Simulation summary

crystal; method; cell volume per atom [A^3/atom]; measured
diamond-cubic germanium; LDA; 21.9; volume 22.64 Å³/atom (298 K, diffraction)